Ag2CuO2 (Immm) / r2SCAN+U / calculated energy band gap: 0.00 eV
Li2CrTiO4 (No. 62) / HSE / calculated energy band gap: 1.82 eV
TiP2S8 (No. 118) / HSE / calculated energy band gap: 2.00 eV
Ba2Au4GeSi3 (No. 115) / HSE / calculated energy band gap: 0.00 eV
Ga2AlN3 (No. 44) / HSE / calculated energy band gap: 3.77 eV; vs experiment: Ga2AlN3 (alloy, P63mc): band gap = 4.09 eV (film, photoluminescence peak)
C12H18O2 (No. 2) / r2SCAN+rVV10 / calculated energy band gap: 3.43 eV
Sr2Sc2Bi2S (No. 139) / r2SCAN+rVV10 / calculated energy band gap: 0.00 eV
Zn3Ga2Cr12Se24 (No. 119) / HSE / calculated energy band gap: 0.79 eV